| Compound | Symmetry | System | experiment | Functional | Result |
|---|---|---|---|---|---|
| CH3Cl | Cmc21 | - | - | PBEsol+D3(BJ) | softest optical mode frequency at q = 0 (negative if unstable) 83.31 cm-1 |
| wurtzite CdTe | - | pressure: 2 GPa | CdTe (F-43m) at ambient pressure: thermal conductivity = 7.5 W/(m K) (300 K), thermal conductivity = 6.28 W/(m K); CdTe (sphalerite, F-43m) at ambient pressure: thermal conductivity = 5.85 W/(m K) (300 K) | PET-OMAD-S (machine-learned potential) | softest optical mode frequency at q = 0 (negative if unstable) 23.24 cm-1; average lattice thermal conductivity at room temperature 3.559 W m-1 K-1; lattice thermal conductivity κ_⊥ (normal to c) at room temperature 3.323 W m-1 K-1; lattice thermal conductivity parallel to c (300 K) 4.031 W m-1 K-1; mean phonon thermal conductivity κ_ph at room temperature, excluding phonon-isotope scattering 3.607 W m-1 K-1 |
| TaPtCu4 | F-43m | - | - | PBEsol | softest optical mode frequency at q = 0 (negative if unstable) 100.5 cm-1 |
| hcp Ru | P6_3/mmc | under uniaxial strain of +2% in the [1-100] direction | - | HSE06 | softest optical mode frequency at q = 0 (negative if unstable) 210.7 cm-1 |